monoclinic Ag1 Br4 Mn1 (space group P2₁/c, No. 14) was studied in r2SCAN+U+rVV10, where its density equals 4.97 g/cm³ and its energy above competing phases equals 23 meV/atom.
Within HSEsol, RbTlZn2F6 (space group Fm-3m) is found to have a computed band gap of 5.7 eV.
Within r2SCAN, orthorhombic iron oxyhydroxide (space group Imm2, No. 44) is found to have a formation energy of -1.3 eV per atom. Experimentally, FeO(OH) (α (goethite), Pnma) has a formation enthalpy of -559.6 kJ/mol (298 K).
Within r2SCAN, orthorhombic Ac2 Mg1 S4 (space group Fddd, No. 70) is found to have a computed least direct gap of 2.65 eV and a computed band gap with spin-orbit coupling of 2.62 eV.
Within r2SCAN, NiSi3P4 (space group P-43m) is found to have a net magnetic moment of 0.0 μB per atom.
triclinic MgSO₃·5H₂O (space group P1, No. 1) was studied in r2SCAN+rVV10, where its formation energy equals -1.3 eV per atom.
triclinic Al1 Br4 Hg4 (space group P1̄, No. 2) was studied in r2SCAN+D4, where its formation energy equals -0.7 eV per atom.
tetragonal Mn2 Nd1 Si2 (space group I4/mmm, No. 139) was studied in PBE, where its volume equals 17 Å³ per atom. As measured, it has a volume of 16.80 Å³/atom (diffraction).
orthorhombic gallium tantalate (space group Pbcn, No. 60) was studied in HSEsol, where its computed least direct gap equals 4.70 eV, its computed band gap with spin-orbit coupling equals 4.66 eV, its density equals 8.44 g/cm³ and its energy above competing phases equals 19 meV/atom. Experimentally, GaTaO4 (P2/c) has a band gap of 4.61 eV (powder, diffuse reflectance).
orthorhombic Li2 Ni1 O4 Pt1 (space group Imma, No. 74) was studied in r2SCAN+U, where its largest atomic moment equals 1.68 μB, its magnetisation equals 0.00 T and its lead of parallel spins over the best other order equals -3 meV per magnetic atom.
Within r2SCAN, triclinic Li1 O2 Tb1 (space group P1, No. 1) is found to have a formation energy of -3.1 eV per atom.
monoclinic Co2 Cu1 Li2 O6 (space group C2/m, No. 12) was studied in derived from a Pourbaix diagram (r2SCAN+U, with tabulated energies of ions and oxides), where its largest driving force per Co atom to decompose in water at pH 0 from 1.23 to 1.8 V equals 2.49 eV.
Within r2SCAN, monoclinic Ca2 Hf3 O8 (space group Pm, No. 6) is found to have a formation energy of -3.6 eV per atom.
cubic Ca1 K1 Sb1 (space group F4̄3m, No. 216) was studied in r2SCANh, where its volume equals 39 Å³ per atom.
GeB2O3F2 (space group P31m) was studied in r2SCAN+D4, where its computed band gap equals 5.7 eV.
Within r2SCAN, monoclinic B2 C3 Mo7 (space group C2/m, No. 12) is found to have a volume of 11 Å³ per atom.
Within HSE06, tetragonal F6 Mg2 Pb1 (space group P4/mmm, No. 123) is found to have a computed band gap of 6.7 eV.
CdFeS2 (space group R-3m) was studied in r2SCAN, where its largest atomic moment equals 3.43 μB, its magnetisation equals 0.00 T and its lead of parallel spins over the best other order equals -103 meV per magnetic atom.
Within r2SCAN+rVV10, orthorhombic Sr(OH)F·2H₂O (space group Cmc2₁, No. 36) is found to have a formation energy of -1.8 eV per atom.
Within r2SCAN, trigonal Ni3 Sr2 (space group P3̄m1, No. 164) is found to have a density of 4.66 g/cm³, an energy above competing phases of -19 meV/atom, a cohesive energy of 3.56 eV/atom and a states at Fermi level of 0.64 per eV per atom.
Within PBE, Li2MgGa (space group F-43m) is found to have a computed band gap of 0.0 eV.
Within r2SCAN, hexagonal N4 Ta2 W3 (space group P6₃/mmc, No. 194) is found to have a density of 16.14 g/cm³, an energy above competing phases of 117 meV/atom, a cohesive energy of 7.26 eV/atom and a states at Fermi level of 0.26 per eV per atom.
Li4Fe3MoO8 (space group R3m) was studied in HSE06, where its computed least direct gap equals 1.93 eV and its density equals 4.80 g/cm³.
Within r2SCAN+rVV10, monoclinic Cd1 P8 Te1 (space group P2, No. 3) is found to have a volume of 24 Å³ per atom.
tetragonal Mn1 Na2 Se4 Zr1 (space group I4̄, No. 82) was studied in r2SCAN, where its computed band gap equals 2.5 eV.
Within r2SCAN, NH4SnI5 (space group P-42m) is found to have a density of 3.73 g/cm³, an energy above competing phases of 42 meV/atom and a cohesive energy of 2.57 eV/atom.
ZnGeS2 (space group P63mc) was studied in r2SCAN, where its density equals 4.06 g/cm³, its energy above competing phases equals 115 meV/atom and its cohesive energy equals 3.34 eV/atom.
Within r2SCAN+rVV10, Cs3SbS4 (space group I-43m) is found to have a net magnetic moment of 0.0 μB per atom.
orthorhombic Fe2 Sc1 Si2 (space group Pbcm, No. 57) was studied in r2SCAN, where its shear modulus equals 114.1 GPa and its Young's modulus equals 272 GPa.
Within r2SCAN+rVV10, vacancy-ordered double perovskite potassium hexabromopalladate(IV) (gap: HSE06, wavelength: 589, thickness: 500) is found to have a computed Kane energy of the transition across the least direct gap of 0.00 eV.
Within r2SCAN, tetragonal Be3 Ni5 (space group P4/mmm, No. 123) is found to have a formation energy of -0.3 eV per atom.
Rb3MoCl6 (space group R-3) was studied in r2SCAN+U, where its formation energy equals -1.9 eV per atom.